[GFN1-xTB (tight binding)] Pb4SSe3 [Pmm2]: atomic volume = 25.6 A^3/atom
[DFT (PBE)] Co1 Ge1 Ni1 Si1 [Pmn2₁, #31]: unit-cell edge length a = 3.248 angstrom, b-axis length = 5.323 angstrom, unit cell dimension c = 5.877 angstrom, crystallographic density Dx = 7.136 g/cm³, avg. NN distance rNN = 2.308 angstrom, shortest bond length from Co to its first coordination sphere = 2.355 angstrom
[r2SCAN meta-GGA] BaSrHf2O6 [Fm-3m], -2.4% biaxial strain in the (001) plane: crystallographic density Dx = 8.252 g/cm³, avg. NN distance rNN = 2.200 angstrom, shortest bond length from Ba to its first coordination sphere = 2.854 angstrom, longest Ba–X distance (X = first-shell neighbor) = 2.908 angstrom, out-of-plane strain normal to (001) = 1.238 %
[PBE+U] Eu3Ir4Ge16 [I4/mmm]: unit-cell edge length a = 6.534 angstrom, unit cell dimension c = 22.50 angstrom
[DFT (PBEsol)] CsCl-type cesium iodide [Pm3̄m, #221] (remark: without LO-TO splitting): highest optical phonon frequency at Γ = 59 cm^-1; vs measured: highest zone-centre phonon 63.7 cm⁻¹ (give or take 1.7)
[r2SCAN meta-GGA] wurtzite InSb [P63mc]: Hill shear modulus = 21.43 GPa, Young's modulus (Voigt–Reuss–Hill average) = 54.86 GPa, single-crystal elastic constant C11 = 74.05 GPa, single-crystal elastic constant C12 = 31.00 GPa, single-crystal elastic constant C13 = 19.83 GPa, single-crystal elastic constant C33 = 84.67 GPa; vs measured: InSb (F-43m): shear modulus 22.1 GPa (isotropic average of measured elastic constants); InSb (zincblende, F-43m): Young's modulus 61.9 GPa (isotropic polycrystal average)
[r2SCAN meta-GGA] Al1 Ga3 P4 [P4̄m2, #115]: atomic volume = 20.3 A^3/atom
[MACE-MPA-0+D3(BJ) (machine-learned potential)] Zr3Si3N8 [Pm]: compression modulus = 127 GPa
[r2SCAN+rVV10] WSSe [P3m1]: formation energy = -0.79 eV atom⁻¹
[DFT (PBE)] lanthanum metaborate [C2, #5] (remark: without LO-TO splitting): highest optical phonon frequency at Γ = 1412 cm^-1
[DFT (PBE)] Mg1 Nb2 O9 Pb1 Sr2 [P3̄m1, #164]: unit-cell edge length a = 5.723 angstrom, unit cell dimension c = 7.008 angstrom, crystallographic density Dx = 6.153 g/cm³, avg. NN distance rNN = 2.148 angstrom, shortest bond length from Mg to its first coordination sphere = 2.068 angstrom, longest Mg–X distance (X = first-shell neighbor) = 2.068 angstrom
[PBE0@PBE] tungsten(VI) oxide [Pm3̄m, #221], uniaxial strain ∥ [001]: +0.8%: computed Eg^dir = 3.803 eV; vs measured: unstrained WO3 (P21/c): smallest direct gap 3.5 eV (direct optical gap, photoelectrochemical)
[DFT (PBEsol)] As1 Ga4 P1 Sb2 [P3m1, #156], cell parameters taken from In₄PAsSb₂ (remark: doubtful): Hill shear modulus = 23.01 GPa, Young's modulus (Voigt–Reuss–Hill average) = 48.45 GPa, single-crystal elastic constant C11 = 49.21 GPa, single-crystal elastic constant C12 = 8.27 GPa, single-crystal elastic constant C13 = -2.20 GPa, single-crystal elastic constant C33 = 56.34 GPa
[LAK] Cd2HfGeO6 [R3], at 4 GPa: computed Eg^dir = 3.140 eV
[DFT (PBEsol)] Nb1 O4 V1 [I4̄m2, #119], AFM stacking of FM (101) layers: crystallographic density Dx = 4.894 g/cm³, avg. NN distance rNN = 1.964 angstrom
[DFT (PBE)] ilmenite-type zinc metastannate: effective mass of electrons = 0.18 m_e
[DFT-LDA] Bi1 Sb1 Tl2 [P4̄m2, #115]: atomic volume = 37.1 A^3/atom
[r2SCAN+D3(BJ)-ATM] Mo3 Re1 S8 [P6̄m2, #187]: net magnetization = 0.07 μ_B/atom
[mBJ] NaHZnP2O7 [P-1]: computed energy band gap = 7.19 eV
[DFT (PBE)] Al5 In1 N6 [P31m, #157], (0001) in-plane biaxial strain of -1.5% (remark: without LO-TO splitting): highest optical phonon frequency at Γ = 764 cm^-1
[WC] Nb1 S2 Se2 Ti1 [P6̄m2, #187], at 1.5 GPa: density of states N(E) averaged over approximately EF ± 0.2 eV = 0.532 states/eV per atom
[DFT (PBE)] beta-brass (CuZn) [Pm3̄m, #221]: compression modulus = 114 GPa; vs measured: bulk modulus 116.2 GPa (from measured elastic constants)
[LAK] Ge7 Si5 [P3m1, #156], (101̄0) in-plane biaxial strain of +3%: strain energy per atom = 22.73 meV/atom, half-trace of the in-plane stress tensor (compression negative) = 5.128 GPa
[r2SCAN meta-GGA] manganese silicon nitride [Pna2₁, #33], (010) in-plane biaxial strain of -0.5%: effective mass of electrons = 2.81 m_e
[DFT-LDA] N4 Nb2 Ta1 Ti1 [P3m1, #156], +3% biaxial strain parallel to (0001), zero out-of-plane strain: density of states N(E) averaged over approximately EF ± 0.2 eV = 0.323 states/eV per atom
[rev-vdW-DF2] NbMoSSe3 [P3m1]: formation energy = -0.84 eV atom⁻¹
[DFT-LDA] B2 TiNi [Pm-3m]: density of states N(E) averaged over approximately EF ± 0.2 eV = 1.391 states/eV per atom, mean magnitude of the group velocity on the Fermi surface = 3.425 10⁵ m/s
[PBE+D3(BJ)] ZnGa2Se4 [Ama2]: atomic volume = 24.2 A^3/atom
[DFT-LDA] Ge5 Si4 Sn1 [I4̄m2, #119], (001) in-plane biaxial strain of -3.6%: computed energy band gap = 0.00 eV
[DFT (PBE)] epsilon-silver vanadium oxide, uniaxial strain ∥ [001]: +1.5% (remark: doubtful): effective mass of electrons = 1.45 m_e
[r2SCAN meta-GGA] Ge3 N8 Zr3 [R3, #146]: effective mass of electrons = 2.03 m_e
[DFT (PBE)] Ni3Ag3Sn2 [P-4m2]: atomic volume = 16.0 A^3/atom